Q: What does DFT (r2SCAN) give for Ga at the Ge position (Ga(Ge)) in BeHgGeSe4 (I-4) (1 in 5)?
A: The a-axis lattice constant is 5.703 Å, the unit-cell edge length c is 10.45 Å, the average distance from the dopant site to its 4 nearest neighbors is 2.412 Å and the relative change in volume per atom is -0.091 %.

Task: estimate the DFT-PBEsol result for Sc4InAl (P-6m2).
Answer: minimum optical phonon frequency ω_min at the Γ point (imaginary modes negative) 77.35 cm^-1

Q: What does DFT (r2SCAN) give for SrAg2GeS4 (I222)?
A: The reciprocal of the direction-averaged inverse hole effective mass is 0.437 m₀.

Task: estimate the DFT-PBEsol result for In4GeS3 (Pmmn).
Answer: density of states within about 0.4 eV of the Fermi energy 0.235 states/eV per atom

Task: estimate the r2SCAN+rVV10 result for Al at the In position (Al(In)) in InFeB2O6 (R-3) (1 in 4) (remark: not the ground state).
Answer: energy of substitution -2.8 eV

In the lab, Fe4As2O11 (P-1) shows a = 6.461, b = 6.594, c = 5.036 Å (X-ray diffraction, on the paper's own axes).
Q: What does hybrid DFT (HSE06) give for angelellite (Fe4As2O11) (remark: not the ground state)?
A: The a-axis lattice constant is 5.068 Å, the cell parameter along the b axis is 6.497 Å and the unit-cell edge length c is 6.648 Å.

Task: estimate the optB86b-vdW result for the (11-20) surface of Sc2AsS (R-3m) (13.1 Å film) (remark: doubtful: it includes the strain energy of another functional's geometry).
Answer: surface energy 1.4 J m-2

Task: estimate the DFT (r2SCAN) result for Au at the Be position (Au(Be)) in NaLiBe2P2 (P-3m1) (1 in 8).
Answer: a-axis lattice constant 3.703 Å, unit-cell edge length c 8.164 Å, average distance from the dopant site to its 3 nearest neighbors 2.338 Å and relative change in volume per atom 4.136 %